Simulation summary

With DFT (r2SCAN), we obtain for SrScO4B [Pnma] a static dielectric constant of 12. With DFT (r2SCAN), we obtain for In2SiTe [I-42d] a r2SCAN electron-phonon coupling constant λ at a doping of 0.1 holes per atom of 0.44, a logarithmic average phonon frequency ω_log at 0.1 holes per atom in r2SCAN of 8.8 meV, a superconducting critical temperature T_c at a hole doping of 0.1 per atom (anisotropic theory, r2SCAN) of 0.5 K and a r2SCAN-calculated critical temperature for superconductivity at a hole doping level of 0.1 per atom of 0.5 K. With G0W0 with the Bethe-Salpeter equation (from r²SCAN), we obtain for BeAl2SiN4 [Pmn21] a theoretical optical band gap (G0W0-BSE) of 6.84 eV, a lowest G₀W₀-BSE excitation energy at Q = 0 of 6.86 eV and a theoretical exciton binding energy E_b accounted for in the optical band gap of 0.40 eV. With hybrid DFT (HSE06), we obtain for Nb2Bi2SrO9 [Cmc21] a theoretical minimum direct band gap of 3.77 eV, a density of 7.09 g/cm³ and a formation energy ΔE_cp relative to the most competing phases of -12 meV atom⁻¹. When it is measured, the band gap is 3.43 eV (powder, UV-visible absorption edge) and the density is 7.293 g/cm³ (orthorhombic Aurivillius, ceramic, X-ray density, XRD Rietveld refinement). Calculations on FeTi2Si2 [C2/m] with optB88-vdW yield a density of 4.91 g/cm³, a formation energy ΔE_cp relative to the most competing phases of 28 meV atom⁻¹ and a total DOS at the Fermi energy of 0.52 per eV per atom. With hybrid DFT (HSE06), we obtain for Ba6BiP3 [Pmn21] a theoretical minimum direct band gap of 1.36 eV. With r²SCAN+U+rVV10, we obtain for V3Si2O8 [P21/c] a cell volume per atom of 11 Å3/atom. With DFT (r2SCAN), we obtain for Au4PdMg [C2/m] a density of 15.06 g/cm³, a formation energy ΔE_cp relative to the most competing phases of 28 meV atom⁻¹, a cohesive energy of 3.58 eV per atom and a total DOS at the Fermi energy of 0.28 per eV per atom.